{"formula": "monoclinic NbW3S7Se", "sg": "Cm", "case": "uniaxial [100] strain of -1%", "xc": "GFN1-xTB (tight binding)", "average DOS within approximately ±0.4 eV of the Fermi level [states/eV per atom]": 0.324, "energy relative to the unstrained structure [meV atom⁻¹]": 0.387, "uniaxial stress σ (positive in tension) [GPa]": -0.714}
{"formula": "tetragonal InAlP2", "sg": "P-4m2", "case": "uniaxial [001] strain of -1%", "xc": "GW (G₀W₀@PBE)", "computed bandgap [eV]": 2.3, "experiment": "Al0.5In0.5P (alloy, F-43m): smallest direct gap = 2.69 eV (film, 5 K)"}
{"formula": "tetragonal Hg4SSeTe2", "sg": "P-42m", "xc": "r²SCAN", "remark": "doubtful", "ΔEf [eV atom⁻¹]": -0.2}
{"formula": "rhombohedral Al8P7N", "sg": "R3m", "xc": "DFT-LDA", "computed direct gap Eg,dir [eV]": 0.835}
{"formula": "rutile TaO2", "sg": "P4_2/mnm", "xc": "GGA-PBE", "ΔEf [eV atom⁻¹]": -2.6}
{"formula": "Zr3Si3N8", "sg": "Imm2", "xc": "PET-OMat-S+D3(BJ) (machine-learned potential)", "polycrystalline shear modulus in the Voigt-Reuss-Hill approximation [GPa]": 58.39, "Young's modulus E in the Hill approximation [GPa]": 155.8, "νH": 0.334, "vL (polycrystal) [km s⁻¹]": 6.959, "transverse elastic wave velocity in the polycrystal [km s⁻¹]": 3.476, "Debye characteristic temperature from elastic data [K]": 513.9}
{"formula": "cubic PbTiO3", "sg": "Pm-3m", "xc": "GW (G₀W₀@PBE)", "computed bandgap [eV]": 3.0}
{"formula": "tetragonal CdInGaSe4", "sg": "I-4", "case": "biaxially strained by -4.5% in the (110) plane", "xc": "GGA-PBEsol", "reciprocal of the direction-averaged inverse hole effective mass [m_0]": 0.184, "energy relative to the unstrained structure [meV atom⁻¹]": 27.80, "mean in-plane stress σ∥ (positive = tensile) [GPa]": -3.824}
{"formula": "ZrGeO4", "sg": "P-4m2", "xc": "PBEsol+U", "computed bandgap [eV]": 1.0}
{"formula": "orthorhombic In6PAs3Sb2", "sg": "Pmm2", "xc": "DFT-LDA", "mean atomic volume [Å3/atom]": 29}
{"formula": "zinc-blende SnC", "sg": "F-43m", "xc": "HSE06@PBE", "computed direct gap Eg,dir [eV]": 1.524}
{"formula": "ilmenite-type MnSnO3", "sg": "R-3", "case": "-1.5% biaxial strain in the (0001) plane", "xc": "rigid-ion Morse (force field)", "energy relative to the unstrained structure [meV atom⁻¹]": 5.345, "mean in-plane stress σ∥ (positive = tensile) [GPa]": -4.759}
{"formula": "Sr2HfNbO6", "sg": "P4/mmm", "xc": "GGA-PBEsol", "D_calc [g cm⁻³]": 6.732, "average nearest-neighbor distance ⟨dNN⟩ [Å]": 2.190, "unit-cell edge length a [Å]": 4.056, "c lattice constant [Å]": 8.136, "average nearest-neighbor distance at the 6-coordinate Nb site [Å]": 2.022}
{"formula": "La2ScAlO6", "sg": "R-3", "case": "+1.6% biaxial strain in the (0001) plane", "xc": "BLYP", "electron effective mass m* [m_0]": 2.76}
{"formula": "cubic Na2Ca3Te4", "sg": "P-43m", "xc": "PBE0", "computed bandgap [eV]": 4.5}
{"formula": "tetragonal Hg5SSe4", "sg": "I-4m2", "xc": "Stillinger-Weber (force field)", "mean atomic volume [Å3/atom]": 28}
{"formula": "monoclinic Ru2IrNiSi8", "sg": "P2/m", "case": "biaxially strained by -0.5% in the (001) plane", "xc": "GGA-PBEsol", "average DOS within approximately ±0.4 eV of the Fermi level [states/eV per atom]": 0.418, "energy relative to the unstrained structure [meV atom⁻¹]": 0.303, "mean in-plane stress σ∥ (positive = tensile) [GPa]": -0.592}
{"formula": "orthorhombic GaAl6PAs6", "sg": "Imm2", "xc": "WC", "reciprocal of the direction-averaged inverse hole effective mass [m_0]": 0.245}
{"formula": "orthorhombic PbGeZrTiO6", "sg": "Pmm2", "case": "in the SnPbZrTiO6 lattice", "xc": "GGA-PBE", "reciprocal of the direction-averaged inverse hole effective mass [m_0]": 0.716}
{"formula": "trigonal In2AlSb3", "sg": "P3m1", "xc": "GGA-PBE", "mean atomic volume [Å3/atom]": 34}
{"formula": "orthorhombic KVOSe", "sg": "Pmm2", "xc": "r²SCAN", "average DOS within approximately ±0.2 eV of the Fermi level [states/eV per atom]": 0.257, "average Fermi velocity [10⁵ m/s]": 3.128, "spin polarization near the Fermi level [%]": 99.85, "max. atomic spin moment ms [μ_B]": 1.945}
{"formula": "monoclinic MgZn7O8", "sg": "Cm", "case": "ε = +3% along [100], all other strain components zero", "xc": "GGA-PBEsol", "computed direct gap Eg,dir [eV]": 0.833}
{"formula": "LiMnAs", "sg": "P4/nmm", "case": "+0.5% biaxial strain in the (001) plane", "xc": "rSCAN", "mean atomic volume [Å3/atom]": 18, "experiment": "unstrained LiMnAs (P4/nmm): volume = 18.72 Å³/atom (diffraction)"}
{"formula": "orthorhombic Pt2GaSb", "sg": "Pmn2_1", "case": "(001) plane strained biaxially by +2.4%, remaining dimensions unchanged", "xc": "GGA-PBEsol", "average nearest-neighbor distance ⟨dNN⟩ [Å]": 2.611, "min. Sb–1NN distance [Å]": 2.686, "longest center-to-vertex distance in the Sb coordination polyhedron [Å]": 2.889}